r²SCAN run on samarium thulium oxide Sm3TmO6 (space group Ia-3, no. 206), (110) slab (remark: from the mean of two faces 0.6 eV apart; 4f levels left out) finished: semilocal ionization energy = 5.03 eV, electron affinity (semilocal DFT) = 0.96 eV
r²SCAN run on hafnium zirconium nitride HfZr3N2 (space group P-3m1, no. 164) (remark: the magnetic order is undecided) finished: magnetization M = 0.13 Bohr magnetons per atom
r2SCAN+rVV10 run on monoclinic ZnAs2, (100) slab finished: IP = 4.57 eV
optB86b-vdW run on hafnium telluride Hf3Te2 (space group I4/mmm, no. 139), (001) slab finished: surface energy γ = 0.25 J m⁻²
r²SCAN run on silver magnesium gallium selenide AgMgGaSe3 (space group C222_1, no. 20) finished: magnetization M = 0.00 Bohr magnetons per atom
r2SCAN+rVV10 run on YPdZn (space group Pnma), (210) surface finished: surface energy γ = 1.36 J m⁻²
r2SCAN, harmonic run on Ti4CN (space group Imma, no. 74) finished: min. optical phonon freq. at Γ (DFT-r2SCAN, neg. if imag.) = 205 1/cm, r2SCAN wavenumber of the highest optical mode at Γ excluding the non-analytical term = 730 1/cm, softest cell-doubling zone-boundary phonon in r2SCAN (imaginary frequencies given as negative) = 83 1/cm, r²SCAN minimum phonon frequency (negative if imaginary, otherwise set to 0) = 0 1/cm, highest phonon frequency calculated with r2SCAN = 730 1/cm, r²SCAN mean phonon frequency = 363 1/cm
r²SCAN run on LiNbO3-type SnMgO3 finished: elastic shear modulus = 99 GPa, modulus of elasticity = 250 GPa
r2SCAN+rVV10 run on InHgAsSe (space group R3m, no. 160) finished: ρ = 6.83 g/cc, energy above the convex hull of competing phases = 24 meV/atom, cohesive energy per atom = 2.61 eV per atom, Fermi-level density of states = 0.00 per eV per atom
r²SCAN run on intermetallic Re2Al (space group I4/mmm, no. 139), (001) slab finished: surface energy γ = 2.89 J m⁻²
r2SCAN+rVV10 run on PtSiSb (space group Pbca) finished: atomic volume = 19.4 Å^3/atom [lab value: volume = 18.99 Å³/atom (diffraction)]
r2SCAN+rVV10 run on Ca2PbO4 (space group Pbam) finished: elastic shear modulus = 61 GPa, modulus of elasticity = 156 GPa
r²SCAN run on LiLa2Ni4Ge3 (space group P-4m2) finished: atomic volume = 16.9 Å^3/atom
HSE06+MBD-FI (on r2SCAN+rVV10's structures) run on Tl2CO3 (space group C2/m, no. 12), scheme: MBD-FI, parts: layers finished: HSE06 exfoliation energy per unit area with many-body dispersion (MBD-FI) = 15.8 meV Å⁻²
r²SCAN run on MnCo (space group P4/mmm) finished: ρ = 7.99 g/cc, energy above the convex hull of competing phases = 122 meV/atom, cohesive energy per atom = 4.04 eV per atom, Fermi-level density of states = 0.49 per eV per atom
r2SCAN+U run on neodymium bismuth chromium oxide Nd8BiCr7O24 (space group P-1, no. 2) (remark: 4f levels left out) finished: calculated bandgap energy = 1.91 eV
r2SCAN+rVV10 run on Ag8WSb7S8 (space group Cm) finished: largest site-resolved magnetic moment = 1.22 Bohr magnetons, saturation magnetisation μ_0M_s = 0.00 T, magnetic energy difference ΔE = E_other − E_FM (lowest-energy other order) = -24 meV per magnetic atom
HSE06 run on Ag2TeBr6 (space group P21/c) finished: calculated bandgap energy = 2.71 eV
r2SCAN+rVV10 run on Ti4SiN3 (space group P6_3/mmc, no. 194), (10-10) slab finished: E_vac − E_F = 3.28 eV
r2SCAN+rVV10 run on GaCdSbTe (space group Pmn2_1, no. 31) finished: Debye-averaged speed of sound = 2.15 km/s, max. P-wave velocity V_P over all directions = 3.92 km/s, minimum acoustic velocity v_min over all propagation directions = 1.45 km/s, longitudinal acoustic impedance of the polycrystalline aggregate = 21.0 MRayl, minimum lattice thermal conductivity at room temperature (Cahill model) = 0.41 W m-1 K-1
r2SCANh run on intermetallic Sr5Cd3 (space group I4/mcm, no. 140) finished: atomic volume = 39.9 Å^3/atom [lab value: volume = 39.42 Å³/atom (diffraction)]
r2SCAN+rVV10 run on titanium tin oxide Ti4SnO10 (space group P-1, no. 2) finished: ε_STH − ε_VBM = 1.03 eV, self-trapping energy of the hole polaron = 0.12 eV
r²SCAN run on intermetallic TaW (space group Fd-3m, no. 227), (110) slab finished: E_vac − E_F = 4.81 eV
r²SCAN run on Cd2Ge2AsP3 (space group C2, no. 5) finished: formation energy from the elements = -0.16 eV per atom